DFT results

monoclinic Ba1 Ca1 Hf1 O6 Zr1 (space group Pm) / SevenNet-0 (machine-learned potential) / ΔEf: -3.3 eV atom⁻¹
Ca12Si3GeO4 (space group Pmm2) / PBEsol / ΔEf: -1.6 eV atom⁻¹
orthorhombic Pt1 Si2 Ti1 (space group Pmn2₁) / r2SCAN / ΔEf: -0.6 eV atom⁻¹
Ta3WGe4Si4 (space group Cm) / LAK (remark: doubtful: it includes the strain energy of another functional's geometry) / ΔEf: -0.1 eV atom⁻¹
rhombohedral nickel monoaluminide (NiAl) (space group R3̄m) / PBEsol / ΔEf: -0.4 eV atom⁻¹ [lab value: NiAl (Pm-3m): formation enthalpy -120 kJ/mol (give or take 0.041, by oxide melt solution calorimetry)]
rhombohedral N8 Sc7 Y1 (space group R3̄m) / PBEsol (remark: doubtful: it includes the strain energy of another functional's geometry) / ΔEf: -2.0 eV atom⁻¹
rhombohedral indium(II) telluride (InTe) (space group R3m) / r²SCAN+D3(BJ) (remark: doubtful: it includes the strain energy of another functional's geometry) / ΔEf: -0.4 eV atom⁻¹ [lab value: InTe (I4/mcm): formation enthalpy -17.2 kcal/mol (298 K)]
hexagonal Cs1 In1 O2 (space group P6₃/mmc) / MACE-MPA-0 (machine-learned potential) / ΔEf: -1.5 eV atom⁻¹
cubic Ag4 Br3 Cl1 (space group Pm3̄m) / PBE / ΔEf: -0.4 eV atom⁻¹
tetragonal Bi1 Hf1 Pd1 (space group I4mm) / PBE / ΔEf: -0.3 eV atom⁻¹
monoclinic Si2 Sn1 (space group Cm) / PET-OMAD-S (machine-learned potential) / ΔEf: 0.1 eV atom⁻¹
monoclinic Ge1 O7 Sc2 Si1 (space group Cm) / SevenNet-l3i5 (machine-learned potential) / ΔEf: -2.8 eV atom⁻¹